{"formula": "Cd4 S3 Te1", "sg": "Amm2, orthorhombic", "case": "biaxial ε∥ = +3%, (010) plane", "xc": "PET-OMat-S (machine-learned potential)", "mean atomic volume [Å3/atom]": 29.5}
{"formula": "LiOs2AgO6", "sg": "R32", "xc": "SCAN", "remark": "doubtful: it includes the strain energy of another functional's geometry", "ΔHf [eV per atom]": -1.01}
{"formula": "Al1 Bi2 Fe1 O6", "sg": "P4/mmm, tetragonal", "xc": "LAK", "remark": "doubtful", "highest spin moment of any atom [μ_B]": 4.070}
{"formula": "cesium tetrafluoroaluminate", "sg": "I-4m2, tetragonal", "xc": "SevenNet-l3i5 (machine-learned potential)", "modulus of rigidity (Hill average) [GPa]": 3.13, "Hill Young's modulus EH [GPa]": 8.69, "c11 [GPa]": 20.09, "c12 [GPa]": 13.42, "c13 [GPa]": 8.69, "c33 [GPa]": 18.41}
{"formula": "Al1 Ga1 In2 N8 Sc4", "sg": "Cm, monoclinic", "case": "uniaxially strained by +4.5% along [010], zero transverse strain", "xc": "DFT-PBEsol", "effective mass of electrons [m_e]": 0.45}
{"formula": "Ga2 In1 Sb3", "sg": "Imm2, orthorhombic", "case": "under an applied pressure of 1 GPa", "xc": "PET-MAD-S 1.6 (machine-learned potential)", "bulk elastic modulus [GPa]": 50}
{"formula": "In2 P1 Sb1", "sg": "R3m, rhombohedral", "case": "biaxial ε∥ = -2%, (0001) plane", "xc": "PET-OMat-S (machine-learned potential)", "mean atomic volume [Å3/atom]": 30.5}
{"formula": "Ge3 O8 Zr1", "sg": "P2/c, monoclinic", "case": "ordering with P2/c symmetry, 25% of pairs unlike", "xc": "DFT-PBE", "remark": "doubtful: it includes the strain energy of another functional's geometry", "configurational energy (C222 ordering taken as zero) [meV per atom]": -17.45}
{"formula": "KEuHfNbO6", "sg": "F-43m", "xc": "DFT-r2SCAN", "total magnetic moment per atom [μ_B/atom]": 0.70}
{"formula": "SrCeCuO4", "sg": "I4mm", "case": "at 15 GPa", "xc": "DFT-PBE", "volume strain εV [%]": -9.667}
{"formula": "Ge1 Si6 Sn1", "sg": "R3m, rhombohedral", "case": "under an applied pressure of 3 GPa", "xc": "DFT-HSE06", "calculated direct band gap [eV]": 0.779}
{"formula": "NaCl-type mercury sulfide", "xc": "DFT-PBEsol", "remark": "doubtful", "mean atomic volume [Å3/atom]": 20.4, "experimental value": "HgS (F-43m): volume = 25.05 Å³/atom (diffraction)"}
{"formula": "Al2 As1 P1", "sg": "Pm, monoclinic", "xc": "GFN1-xTB (tight binding)", "min. optical phonon freq. at Γ (imag. as negative) [cm-1]": 51.76}
{"formula": "SnSiO4", "sg": "Cmmm", "case": "+1.5% biaxial strain in the (001) plane, other dimensions held", "xc": "DFT-PBE", "remark": "without LO-TO splitting", "highest-frequency Γ mode without LO–TO splitting [cm-1]": 763}
{"formula": "cubic perovskite barium zirconate", "case": "initial space group: Pm-3m", "xc": "BLYP", "remark": "doubtful: it includes the strain energy of another functional's geometry", "relative energy E_rel (reference: P63/mmc structure) [meV per atom]": -50.19}
{"formula": "NbS2", "case": "sheet, on the lattice of NbSe2", "xc": "DFT-PBE", "mean distance to the closest neighbouring atom [Å]": 2.518, "thickness excluding van der Waals radii [Å]": 3.044, "average S-site bond length (3 nearest neighbors) [Å]": 2.518}
{"formula": "Ge1 Mg2 O6 Si1", "sg": "R3, rhombohedral", "xc": "DFT-r2SCAN", "calculated direct band gap [eV]": 5.780}
{"formula": "AgTe3", "sg": "Im-3m", "case": "+1.5% uniaxial strain along [111]", "xc": "DFT-PBE", "E(ε) − E(0) [meV per atom]": 0.799, "σ_uniaxial (tensile > 0) [GPa]": 0.579}
{"formula": "P1 Pb1 S3", "case": "ultrathin sheet", "xc": "DFT-PBEsol", "in-plane ⟨Y2D⟩ [N/m]": 15.27}
{"formula": "Mg3ZnO4", "sg": "Pm-3m", "case": "+2.4% uniaxial strain along [111], other dimensions held", "xc": "DFT-PBEsol", "remark": "without LO-TO splitting", "highest-frequency Γ mode without LO–TO splitting [cm-1]": 501}
{"formula": "Ga1 In2 O6 Sc1", "sg": "R3, rhombohedral", "xc": "DFT-PBE", "cell length a [Å]": 5.391, "c lattice constant [Å]": 14.38, "mass density [g/cm3]": 6.062, "mean distance to the closest neighbouring atom [Å]": 2.048, "shortest Ga nearest-neighbour distance [Å]": 1.985, "d_max from Ga to its first coordination shell [Å]": 2.118}
{"formula": "hexagonal-diamond germanium", "xc": "DFT-PBEsol", "cell length a [Å]": 3.996, "c lattice constant [Å]": 6.582, "mass density [g/cm3]": 5.299, "mean distance to the closest neighbouring atom [Å]": 2.451, "experimental value": "Ge (Fd-3m): density = 5.323 g/cm³ (at STP); Ge (P63/mmc): a = 3.986, c = 6.577 Å (nanostructure, synchrotron X-ray diffraction)"}
{"formula": "Re1 S4 Ti1", "sg": "P-6m2, hexagonal", "case": "under an applied pressure of 2 GPa", "xc": "rev-vdW-DF2", "mean atomic volume [Å3/atom]": 17.0}
{"formula": "Nb6AlBi", "sg": "Pm-3", "xc": "DFT-PBEsol", "ΔHf [eV per atom]": -0.10}
{"formula": "C4 Ta3 W3", "sg": "P3m1, trigonal", "xc": "MACE-MPA-0 (machine-learned potential)", "bulk elastic modulus [GPa]": 322}
{"formula": "Sn2SSe3", "sg": "P3m1", "xc": "DFT (LDA)", "mean atomic volume [Å3/atom]": 23.7}
{"formula": "CdHgZn2Se4", "sg": "P3m1", "case": "+2% biaxial strain in the (11-20) plane", "xc": "MACE-MPA-0 (machine-learned potential)", "E(ε) − E(0) [meV per atom]": 5.368, "avg. in-plane stress (+ = tension) [GPa]": 1.595}
{"formula": "As1 Cl1 H2 Na2", "sg": "Pm, monoclinic", "xc": "DFT-PBE", "ΔHf [eV per atom]": -0.59}
{"formula": "Ba1 Ca1 O6 Ti2", "sg": "Imm2, orthorhombic", "case": "biaxial ε∥ = -1%, (100) plane", "xc": "rigid-ion Morse (force field)", "remark": "doubtful", "E(ε) − E(0) [meV per atom]": 2.745, "avg. in-plane stress (+ = tension) [GPa]": -3.656}
{"formula": "Mo1 O6 Re1", "sg": "P4mm, tetragonal", "xc": "PET-MAD-S 1.6 (machine-learned potential)", "bulk elastic modulus [GPa]": 165}
{"formula": "Be2 C1 Ca1 S1", "sg": "P3m1, trigonal", "case": "biaxial ε∥ = +2.4%, (0001) plane", "xc": "DFT-PBE", "strain along the (0001) plane normal [%]": -0.955}
{"formula": "As1 Ga2 In1 P2", "sg": "Imm2, orthorhombic", "case": "uniaxial strain ∥ [100]: +2.4%", "xc": "DFT-PBE", "calculated E_gap [eV]": 0.78}